Calculated properties

Formula  Symmetry  Case  Theory  Remark  Volume per atom [A^3/atom]  experimental value
ordered BaSe0.75Te0.25  #139  uniaxial strain ∥ [110]: -0.5%  DFT (r2SCAN)  -  38.5  -
Ba2TlTaO6  Fm-3m  -0.8% uniaxial strain along [001]  hybrid DFT (HSE06)  -  14.8  -
ordered Ga0.75Al0.25Sb  #38  uniaxial strain ∥ [001]: -1.2%  DFT (r2SCAN)  -  28.9  -
CsTlSnCl5Br  #44  -  DFT (r2SCAN)  -  31.0  -
CdIrNiPb  #216  -  hybrid DFT (HSE06)  -  16.7  -
Bi2Te3-type In2Te3  #166  uniaxial strain ∥ [11-20]: +1.5%  HSE06+D3(BJ)  -  29.1  unstrained In2Te3 (F-43m): volume = 35.18 Å³/atom (diffraction)
InSe  Pnnm  -  hybrid DFT (HSE06)  -  28.1  -
Al5N4As  #44  -  HISS  -  11.9  -
B2 YZn  Pm-3m  -  DFT (r2SCAN)  -  22.6  volume = 22.90 Å³/atom (diffraction)
SnPtS2Se2  #164  (0001) in-plane biaxial strain of +1%  rev-vdW-DF2  doubtful: it relaxed to a cell whose proportions differ from the given one's by over 8%  22.4  -
MgZnO2  C2/m  at 5 GPa  DFT-PBEsol  -  9.3  -
CdZn2Se3  #156  -  SCAN+rVV10  -  24.2  -